PBEsol+DMFT at 600 K with a fixed double counting, paramagnetic gives Ti2VGa (P4/mmm) a paramagnet's gap by DMFT of 0.0 eV, a mass enhancement by DMFT of 1.67, an electronic heat capacity coefficient γ by DMFT, per formula unit of 38.4 mJ/(mol K²), a largest instantaneous local moment along one axis by DMFT of 2.09 μB and a paramagnet's largest lasting local moment along one axis by DMFT of 1.02 μB.
r2SCAN+DMFT at 600 K with U = 6.6 eV, J = 0.76 eV and a fixed double counting, paramagnetic predicts that VAl3C3 (P63/mmc) (u: 6.6, j: 0.76, double counting: fixed, bands: r2scan, kelvin: 600) has a paramagnet's gap by DMFT of 0.0 eV, a paramagnet's largest lasting local moment along one axis by DMFT of 0.98 μB and a largest instantaneous local moment along one axis by DMFT of 2.12 μB.
r2SCAN+DMFT at 600 K with a fixed double counting, paramagnetic predicts that Sr8V8O23 (I4/mmm) (double counting: fixed, bands: r2scan, kelvin: 600) has a paramagnet's gap by DMFT of 0.0 eV, a paramagnet's largest lasting local moment along one axis by DMFT of 0.65 μB and a largest instantaneous local moment along one axis by DMFT of 1.70 μB.
PBEsol+DMFT at 600 K with a fixed double counting, paramagnetic predicts that Nb6Mn6BeSi3As2 (P3) (double counting: fixed, bands: pbesol, kelvin: 600) has a paramagnet's gap by DMFT of 0.0 eV, a mass enhancement by DMFT of 3.24, an electronic heat capacity coefficient γ by DMFT, per formula unit of 109.1 mJ/(mol K²), a paramagnet's largest lasting local moment along one axis by DMFT of 1.73 μB and a largest instantaneous local moment along one axis by DMFT of 2.58 μB.
r2SCAN+DMFT at 600 K with a fixed double counting, paramagnetic gives NbCo2 (P4/mmm) (double counting: fixed, bands: r2scan, kelvin: 600) a paramagnet's gap by DMFT of 0.0 eV, a paramagnet's largest lasting local moment along one axis by DMFT of 1.08 μB and a largest instantaneous local moment along one axis by DMFT of 1.73 μB. As measured, NbCo2 (MgCu2 type, Fd-3m) has a band gap of 0 eV (a metal, no gap).
PBEsol+DMFT at 600 K with a fixed double counting, paramagnetic gives Mo2Si (I4/mcm) a paramagnet's gap by DMFT of 0.0 eV, a mass enhancement by DMFT of 1.13, an electronic heat capacity coefficient γ by DMFT, per formula unit of 6.0 mJ/(mol K²), a largest instantaneous local moment along one axis by DMFT of 1.77 μB and a paramagnet's largest lasting local moment along one axis by DMFT of 0.09 μB.
r2SCAN+DMFT at 600 K with a fixed double counting, paramagnetic gives Fe5SiB2 (I4/mcm) (double counting: fixed, bands: r2scan, kelvin: 600) a paramagnet's gap by DMFT of 0.0 eV, a paramagnet's largest lasting local moment along one axis by DMFT of 0.76 μB and a largest instantaneous local moment along one axis by DMFT of 1.86 μB. When Fe5SiB2 (I4/mcm) is measured, the band gap is 0 eV (metallic, no gap).
r2SCAN+DMFT at 600 K with a fixed double counting, paramagnetic gives TaMn (Pm-3m) (double counting: fixed, bands: r2scan, kelvin: 600) a paramagnet's gap by DMFT of 0.0 eV and a mass enhancement by DMFT of 1.11.
r2SCAN+DMFT at 600 K with a fixed double counting, paramagnetic predicts that V6FeSn (Pm-3) (double counting: fixed, bands: r2scan, kelvin: 600) has a paramagnet's gap by DMFT of 0.0 eV, a mass enhancement by DMFT of 1.28, an electronic heat capacity coefficient γ by DMFT, per formula unit of 25.1 mJ/(mol K²), a paramagnet's largest lasting local moment along one axis by DMFT of 0.30 μB and a largest instantaneous local moment along one axis by DMFT of 1.88 μB.
r2SCAN+DMFT at 600 K with a fixed double counting, paramagnetic predicts that Ti4MnC5 (I4/m) (double counting: fixed, bands: r2scan, kelvin: 600) has a paramagnet's gap by DMFT of 0.0 eV, a lasting local moment by DMFT of 1.84 μB and an instantaneous local moment by DMFT of 2.48 μB.
PBEsol+DMFT at 600 K, paramagnetic gives MnMoN (P4/nmm) (double counting: following, bands: pbesol, kelvin: 600) a paramagnet's gap by DMFT of 0.0 eV, a lasting local moment by DMFT of 2.15 μB and an instantaneous local moment by DMFT of 2.81 μB.
r2SCAN+DMFT at 600 K with J = 1.04 eV and a fixed double counting, paramagnetic predicts that Sc2MoFe3 (P63/mmc) (j: 1.04, double counting: fixed, bands: r2scan, kelvin: 600) has a paramagnet's gap by DMFT of 0.0 eV, a paramagnet's largest lasting local moment along one axis by DMFT of 0.96 μB and a largest instantaneous local moment along one axis by DMFT of 2.10 μB.
PBEsol+DMFT at 600 K with a fixed double counting, paramagnetic gives Ti6MnSb (Pm-3) (double counting: fixed, bands: pbesol, kelvin: 600) a paramagnet's gap by DMFT of 0.0 eV, a lasting local moment by DMFT of 2.29 μB and an instantaneous local moment by DMFT of 2.94 μB.
r2SCAN+DMFT at 600 K with J = 0.4 eV and a fixed double counting, paramagnetic gives V5Fe4B2 (Cmmm) (j: 0.4, double counting: fixed, bands: r2scan, kelvin: 600) a paramagnet's gap by DMFT of 0.0 eV, a mass enhancement by DMFT of 1.46, an electronic heat capacity coefficient γ by DMFT, per formula unit of 70.5 mJ/(mol K²), a paramagnet's largest lasting local moment along one axis by DMFT of 0.43 μB and a largest instantaneous local moment along one axis by DMFT of 1.75 μB.
PBEsol+DMFT at 600 K with a fixed double counting, paramagnetic gives LuScVFe3 (Cmc21) a paramagnet's gap by DMFT of 0.0 eV, a mass enhancement by DMFT of 1.93, an electronic heat capacity coefficient γ by DMFT, per formula unit of 49.8 mJ/(mol K²), a largest instantaneous local moment along one axis by DMFT of 2.02 μB and a paramagnet's largest lasting local moment along one axis by DMFT of 0.83 μB.
PBEsol+DMFT at 600 K with a fixed double counting, paramagnetic gives Cr3VS8 (P63/mmc) (double counting: fixed, bands: pbesol, kelvin: 600) a paramagnet's gap by DMFT of 0.0 eV, a mass enhancement by DMFT of 1.48, an electronic heat capacity coefficient γ by DMFT, per formula unit of 18.3 mJ/(mol K²), a lasting local moment by DMFT of 0.41 μB and a largest instantaneous local moment along one axis by DMFT of 2.03 μB.
PBEsol+DMFT at 600 K with a fixed double counting, paramagnetic predicts that Cu2NiS2 (P-421m) (double counting: fixed, bands: pbesol, kelvin: 600) has a paramagnet's gap by DMFT of 0.0 eV, a mass enhancement by DMFT of 1.36, an electronic heat capacity coefficient γ by DMFT, per formula unit of 3.2 mJ/(mol K²), a paramagnet's largest lasting local moment along one axis by DMFT of 0.16 μB and a largest instantaneous local moment along one axis by DMFT of 1.03 μB.
r2SCAN+DMFT at 600 K with a fixed double counting, paramagnetic gives Mo2FeBe2 (P4/mbm) (double counting: fixed, bands: r2scan, kelvin: 600) a paramagnet's gap by DMFT of 0.0 eV, a paramagnet's largest lasting local moment along one axis by DMFT of 1.60 μB and a largest instantaneous local moment along one axis by DMFT of 2.19 μB.
r2SCAN+DMFT at 600 K with a fixed double counting, paramagnetic predicts that CoNiAs (Amm2) (double counting: fixed, bands: r2scan, kelvin: 600) has a paramagnet's gap by DMFT of 0.0 eV, a paramagnet's largest lasting local moment along one axis by DMFT of 0.29 μB and a largest instantaneous local moment along one axis by DMFT of 1.45 μB.
PBEsol+DMFT at 600 K with a fixed double counting, paramagnetic predicts that CoPd6AuSe4S4 (P-4) (double counting: fixed, bands: pbesol, kelvin: 600) has a paramagnet's gap by DMFT of 0.0 eV, a mass enhancement by DMFT of 1.32, an electronic heat capacity coefficient γ by DMFT, per formula unit of 16.3 mJ/(mol K²), a paramagnet's largest lasting local moment along one axis by DMFT of 1.19 μB and a largest instantaneous local moment along one axis by DMFT of 1.56 μB.
PBEsol+DMFT at 600 K with a fixed double counting, paramagnetic predicts that NbMnAs (Pnma) (double counting: fixed, bands: pbesol, kelvin: 600) has a paramagnet's gap by DMFT of 0.0 eV, a lasting local moment by DMFT of 2.12 μB and an instantaneous local moment by DMFT of 2.73 μB.
r2SCAN+DMFT at 600 K with J = 0.64 eV and a fixed double counting, paramagnetic gives SrCr4N4 (I4/m) (j: 0.64, double counting: fixed, bands: r2scan, kelvin: 600) a paramagnet's gap by DMFT of 0.0 eV, a paramagnet's largest lasting local moment along one axis by DMFT of 0.83 μB and a largest instantaneous local moment along one axis by DMFT of 2.11 μB.
PBEsol+DMFT at 600 K with a fixed double counting, paramagnetic gives ZrTi3Mo2Fe12 (P-62m) (double counting: fixed, bands: pbesol, kelvin: 600) a paramagnet's gap by DMFT of 0.0 eV, a mass enhancement by DMFT of 1.91, an electronic heat capacity coefficient γ by DMFT, per formula unit of 150.3 mJ/(mol K²), a paramagnet's largest lasting local moment along one axis by DMFT of 0.88 μB and a largest instantaneous local moment along one axis by DMFT of 2.02 μB.
PBEsol+DMFT at 600 K with a fixed double counting, paramagnetic predicts that NiPd (P-6m2) has a paramagnet's gap by DMFT of 0.0 eV, a mass enhancement by DMFT of 2.47, an electronic heat capacity coefficient γ by DMFT, per formula unit of 49.8 mJ/(mol K²), a largest instantaneous local moment along one axis by DMFT of 1.06 μB and a paramagnet's largest lasting local moment along one axis by DMFT of 0.61 μB.